Computed values

Formula	Symmetry	System	Method	Remark	Result	lab value
GaP	No. 216	keeping the GaAs lattice	PBE+D3(BJ)	-	Poisson's ratio (Voigt–Reuss–Hill average) 0.117; aggregate compressional wave velocity V_P 5.355 km/s; speed of sound (shear waves, polycrystal) 3.527 km/s; Debye temperature from elastic constants 404.9 K	unstrained GaP (F-43m): Poisson's ratio 0.31 (single crystal), longitudinal speed of sound 6.32 km/s (298 K), transverse speed of sound 3.75 km/s; unstrained GaP (sphalerite, F-43m): Debye temperature 446 K
SiO2	No. 5	biaxially strained by -2% in the (001) plane	non-SCC DFTB (tight binding)	-	E_strained − E_unstrained 4.721 meV atom⁻¹; half-trace of the in-plane stress tensor (compression negative) -2.328 GPa	-
La2ScAlO6	No. 123	6 GPa	PBEsol	doubtful	hole conductivity effective mass (directional harmonic mean) 0.905 m_e	-
Zn2As2O7	No. 12	+1% [010] uniaxial strain	PBE	-	cell volume per atom 13 A^3/atom	unstrained Zn2As2O7 (C2/c): volume 12.13 Å³/atom (240 K, diffraction)
HfSi2N4	No. 9	-	PBEsol	-	mean distance between the hafnium site and the 4 closest atoms 2.082 Å	-
YSc2InN4	No. 10	-	WC	-	calculated bandgap energy 0.7 eV	-
EuMnO2	No. 166	biaxially strained by -1% in the (0001) plane	MACE-MPA-0 (machine-learned potential)	not the ground state	E_strained − E_unstrained 1.665 meV atom⁻¹; half-trace of the in-plane stress tensor (compression negative) -1.913 GPa	-
V2Sn2S7Se	No. 156	-	r²SCAN+D3(BJ)-ATM	-	magnetic moment 0.2 μ_B/atom	-
ordered In0.5Ga0.5As	No. 156	-	HSE06	-	calculated bandgap energy 0.2 eV	In0.5Ga0.5As (alloy, F-43m): band gap 0.72 eV (polycrystal, 300 K, direct, n = 5e16 to 2.5e18 cm-3, photoconductivity)
CaAl2Si2-type BaMg2As2	No. 164	-	PET-OMat-S+D3(BJ) (machine-learned potential)	-	cell volume per atom 26 A^3/atom	-
hexagonal La2O3	No. 164	biaxially strained by +3% in the (0001) plane	r²SCANh+D4	-	calculated min. direct gap 5.179 eV	La2O3 (C-form, Ia-3): optical gap 5.6 eV (film, onset of strong absorption, UV absorption edge)
tetragonal CsPbI3	-	-	r2SCAN	-	mass per unit volume 4.837 g/cc; avg. NN distance r_NN 3.356 Å; unit-cell parameter a 8.750 Å; c-axis lattice parameter 6.464 Å; mean distance between the lead site and the 6 closest atoms 3.208 Å	a = 8.827, c = 6.299 Å (β, tetragonal perovskite, high-temperature phase)
Pb3ZrTi2O9	Pmm2	+2% biaxial strain in the (010) plane	LDA	-	hole conductivity effective mass (directional harmonic mean) 0.482 m_e; E_strained − E_unstrained 5.668 meV atom⁻¹; half-trace of the in-plane stress tensor (compression negative) 3.662 GPa	-
Sn2HgSeTe2	No. 164	-	PBE	-	electronic density of states near the Fermi level (within about 0.2 eV) 0.372 states/eV per atom	-
La2FeAlO6	No. 123	-	LDA+U	-	electronic density of states near the Fermi level (within about 0.2 eV) 0.038 states/eV per atom; spin polarisation in the vicinity of the Fermi level -6.01 %	-
ZrSi3O8	No. 42	-	rigid-ion Morse (force field)	-	cell volume per atom 21 A^3/atom	-